- NaGe3P3 in Pmc21, on the r2SCAN structure: G0W0 from r²SCAN, plus r²SCAN's shift by spin-orbit coupling calculated energy band gap 2.0 eV; vs experiment: band gap = 2.06 eV (powder, diffuse reflectance)
- Pb₅S₂I₆ in C2/m: r²SCANh calculated energy band gap 2.6 eV; vs experiment: optical gap = 2.0 eV (approximate value, reflection spectra)